DFT results

1. Al₃BN₄ in P6̄m2: r²SCAN volume per atom 9.0 Å³/atom
2. Fe₃Ir in P4/mmm: BEEF-vdW volume per atom 12.9 Å³/atom
3. YHfFe₂CGe₂ in Cm: GGA-PBEsol volume per atom 14.6 Å³/atom
4. BaCa2Zn2MgCd in R3m: r²SCAN volume per atom 30.8 Å³/atom
5. VSe in Cmcm: GGA-PBEsol volume per atom 16.8 Å³/atom [expt.: VSe (P63/mmc): volume 16.59 Å³/atom (diffraction)]
6. CdBe₃S₃Te in R3m: GGA-PBEsol volume per atom 18.5 Å³/atom
7. C15Bi2O15W3 in P-1, at 1.5 GPa: r2SCAN+rVV10+SOC (remark: doubtful: the cell isn't fully relaxed) volume per atom 15.2 Å³/atom [expt.: C15Bi2O15W3 (P-1) at ambient pressure: volume 17.61 Å³/atom (diffraction)]
8. chalcopyrite copper gallium telluride: GGA-PBEsol volume per atom 26.9 Å³/atom
9. oxygen in P4₂/mnm: HSE06+D3(BJ) volume per atom 21.1 Å³/atom
10. RhIn₃ in P4₂/mnm, P = 2 GPa: PET-OMat-S (machine-learned potential) volume per atom 22.4 Å³/atom
11. YZn3Al2 in Cmmm: GGA-PBEsol volume per atom 17.2 Å³/atom
12. Ca₃BeGe₆ in Pm: HSE06 volume per atom 22.6 Å³/atom